| crystal | space group | system | functional | result | experiment |
|---|---|---|---|---|---|
| cubic magnesium silicide | - | (110) in-plane biaxial strain of +3% | DFT-HSE06 | calculated band-gap energy 0.4 eV | unstrained Mg2Si (antifluorite, Fm-3m): band gap 0.77 eV (0 K) |
| orthorhombic ZnMg$_{2}$STe$_{2}$ | No. 44 | - | DFT-r2SCAN | lowest optical phonon frequency at Γ (imaginary shown as negative) 48.77 cm^-1; average electronic part of the relative permittivity 5.369; long-wavelength refractive index n$_{∞}$ averaged over polarisation directions 2.317 | - |
| tetragonal Al$_{4}$Ir$_{5}$RuMo$_{2}$ | No. 139 | - | DFT-r2SCAN | lowest optical phonon frequency at Γ (imaginary shown as negative) 101.9 cm^-1 | - |
| monoclinic ordered Ga$_{0.25}$Al$_{0.75}$Sb | No. 6 | - | DFT-PBEsol | calculated band-gap energy 0.5 eV | - |
| orthorhombic WVB$_{4}$ | No. 71 | - | PBEsol+DMFT | largest screened d-shell local moment in the paramagnetic phase 0.255 Bohr magnetons; largest instantaneous d-shell moment m$_{inst}$ 1.808 Bohr magnetons; quasiparticle mass enhancement 1.175 | - |
| tetragonal SnGaZn$_{2}$Ba | No. 107 | - | DFT-HSE06 | calculated band-gap energy 0.0 eV | - |
| antiperovskite Ca$_{3}$NSb | - | pressurized to 4.5 GPa | HSE06@PBE | calculated band-gap energy 1.2 eV | - |
| monoclinic YLa$_{7}$Se$_{12}$ | No. 5 | - | DFT-HSE06 | volumetric mass density 4.843 g/cm³; average nearest-neighbor distance ⟨d$_{NN}$⟩ 2.953 angstrom; unit-cell edge length a 8.832 angstrom; cell length b 25.66 angstrom; length of lattice vector c 7.477 angstrom; interaxial angle β in the conventional cell 125.6 degrees | - |
| orthorhombic In$_{2}$GaZnAu$_{4}$Eu$_{2}$ | No. 21 | - | DFT-PBEsol | volume per atom 22 Å³ per atom | - |
| monoclinic CoCa$_{3}$C$_{4}$ | No. 12 | (100) in-plane biaxial strain of +0.5% | PBEsol+DMFT | largest screened d-shell local moment in the paramagnetic phase 0.429 Bohr magnetons; largest instantaneous d-shell moment m$_{inst}$ 1.375 Bohr magnetons; quasiparticle mass enhancement 1.810 | - |
| cubic GaCuRh$_{2}$ | No. 225 | - | RPA@r2SCAN | E$_{form}$ -0.4 eV/atom | - |
| rhombohedral Te$_{2}$P$_{2}$S | No. 166 | - | HSE06+D3 | calculated band-gap energy 0.7 eV | - |
| orthorhombic VCaO$_{3}$ | No. 63 | - | DFT (LDA) | volume per atom 16 Å³ per atom | - |
| Mg3Pt2Au | P4/mmm | +1.5% biaxial strain in the (110) plane, other dimensions held | DFT-r2SCAN | lowest optical phonon frequency at Γ (imaginary shown as negative) 53.88 cm^-1 | - |
| hexagonal Ga$_{2}$Ni$_{4}$ZrY | No. 187 | - | DFT-HSE06 | D(E) averaged from about 0.2 eV below to about 0.2 eV above E$_{F}$ 0.570 states/eV per atom | - |
| SrZnO2 | R-3m | -2% biaxial strain in the (10-10) plane | TASK | calculated band-gap energy 3.8 eV | SrZnO2 (Pnma): band gap 3.95 eV (nanostructure, optical absorption edge) |
| orthorhombic BiCdSrK$_{2}$Sb | No. 24 | using the K$_{2}$CaCdBiSb cell parameters | SevenNet-l3i5 (machine-learned potential) | lowest optical phonon frequency at Γ (imaginary shown as negative) 31.81 cm^-1 | - |
| Ta2WB6 | R-3m | - | PET-OMat-S (machine-learned potential) | E$_{form}$ -0.4 eV/atom | - |
| monoclinic Li$_{5}$AlO$_{4}$ (pentalithium aluminate) | No. 10 | - | DFT-r2SCAN | E$_{form}$ -2.4 eV/atom | - |
| rhombohedral AgCa$_{2}$NaBr$_{6}$ | No. 146 | - | r2SCAN+D3(BJ)-ATM | average electronic part of the relative permittivity 3.180; long-wavelength refractive index n$_{∞}$ averaged over polarisation directions 1.783; linear birefringence (e-ray index minus o-ray index) -0.004 | - |
| W3Ta8Mo | Immm | - | DFT-PBEsol | bulk elastic modulus 239 GPa | - |
| tetragonal Au$_{3}$AsTe$_{4}$ | No. 121 | (001) in-plane biaxial strain of +1.5% | DFT-HSE06 | D(E) averaged from about 0.2 eV below to about 0.2 eV above E$_{F}$ 0.228 states/eV per atom; strain-induced change in total energy 1.802 meV/atom; half-trace of the in-plane stress tensor (compression negative) 0.652 GPa | - |
| trigonal Mg$_{2}$B | No. 164 | - | r2SCAN+SOC | D(E) averaged from about 0.2 eV below to about 0.2 eV above E$_{F}$ 0.279 states/eV per atom | - |
| half-Heusler PtTiGe | No. 216 | (001) in-plane biaxial strain of +1.6% | DFT-r2SCAN | volume per atom 18 Å³ per atom | - |